DFT results

compound, symmetry, system, method, remark, result, lab value
VNbO5, Ama2, +3.6% biaxial strain in the (001) plane, r2SCAN, -, strain-induced change in total energy 8.963 meV/atom; mean in-plane normal stress in the tension-positive convention 2.057 GPa, -
SnPbS4, P21/c, -, rev-vdW-DF2, doubtful: the gap is so narrow that the bands may be inverted, harmonic mean of the directional hole effective masses 0.184 m_e, -
NbIrAgPt, Pmmm, -, HSE06, -, E_form -0.2 eV/atom, -
AlAgMg2, P6_3/mmc, on the lattice of Mg2PdAl, HSE06, -, D(E) averaged from about 0.2 eV below to about 0.2 eV above EF 0.242 states/eV per atom, -
Hg4CdS2Se3, Imm2, -, r2SCAN, without LO-TO splitting, highest Γ-point phonon frequency 251 cm^-1, -
AlGa4P4Sb, Imm2, "-3% biaxial strain in the (001) plane, other dimensions held", PBEsol+D3(BJ), -, calculated direct band gap 0.559 eV, -
NbZrCN, P4/mmm, -, r2SCAN, -, mean atomic volume 12 Å^3/atom, -
Ga2Mn, P4/mmm, -, HSE06, doubtful, minimum optical phonon frequency ω_min at the Γ point (imaginary modes negative) 63.31 cm^-1, -
AlCaPO, P6_3mc, -, PBEsol, -, minimum optical phonon frequency ω_min at the Γ point (imaginary modes negative) 96.61 cm^-1; average high-frequency dielectric constant 6.102; Tr(κL)/3 at 300 K 11.04 W/mK; in-plane (⊥ c) lattice thermal conductivity at 300 K 12.33 W/mK; lattice thermal conductivity parallel to c (300 K) 8.461 W/mK; average lattice thermal conductivity of the isotopically pure crystal at 300 K 11.16 W/mK, -
palladium dioxide, R-3m, on the lattice of NiO2, LDA, -, calculated direct band gap 1.413 eV, -
CuV2CS2, P3m1, -, PBEsol, -, mean atomic volume 12 Å^3/atom, -
Pb5CdS2Se4, P1, on the lattice of CdHg5S2Se4, HSE06, -, calculated direct band gap 1.050 eV, -
Pd5ZnTa4, Cmmm, -, r2SCAN, -, ρ 13.87 g cm⁻³; average nearest-neighbor distance 2.786 Å; unit-cell parameter a 3.987 Å; unit-cell edge length b 19.89 Å; length of lattice vector c 3.991 Å; average Zn-site bond length (12 nearest neighbors) 2.829 Å, -
Ba2SbBr, R-3m, -, r2SCAN+SOC, -, mean atomic volume 43 Å^3/atom, -
W3TaC2N2, P3m1, -, LDA, doubtful: it includes the strain energy of another functional's geometry, E_form -0.6 eV/atom, -
Ni3FeCo4, Im-3m, -, SevenNet-l3i5 (machine-learned potential), without LO-TO splitting, highest Γ-point phonon frequency 295 cm^-1, -
ordered Mg0.6Zn0.4Se, I-4m2, -, PBEsol+D3, -, E_form -1.0 eV/atom, -
Hg2SiSeS3, P1, -, PBEsol, -, E_form -0.4 eV/atom, -
Mg2LaPtGa, I4mm, -, PET-MAD-S 1.6 (machine-learned potential), -, c44 19.08 GPa; polycrystalline Poisson's ratio ν (Hill average) 0.375; longitudinal acoustic velocity (polycrystalline average) 3.800 km s⁻¹; S-wave velocity of the polycrystalline material 1.702 km s⁻¹; elastic-constant Debye temperature TD 203.8 K, -
InCu2Rh, I-4m2, -, PBEsol, -, "c13 150.2 GPa; c33 202.8 GPa; c44 73.09 GPa; unscreened plasma energy averaged over polarisation directions 6.030 eV; ωp (basal plane) 5.151 eV; ħω_p,c 7.484 eV", -
KRbBr2F2, Cmcm, "+3% biaxial strain in the (100) plane, other dimensions held", PBEsol, without LO-TO splitting, highest Γ-point phonon frequency 277 cm^-1, -
GaP, P42/mnm, -, PET-OMAD-S (machine-learned potential), -, mean atomic volume 21 Å^3/atom, GaP (F-43m): volume 20.24 Å³/atom (diffraction)
Ti2YN3, P-3m1, -, vdW-DF2, -, mean atomic volume 12 Å^3/atom, -
1T-silicon ditelluride, P-3m1, +1% uniaxial strain along [11-20], r2SCAN+D3(BJ), -, calculated band gap Eg 0.0 eV, -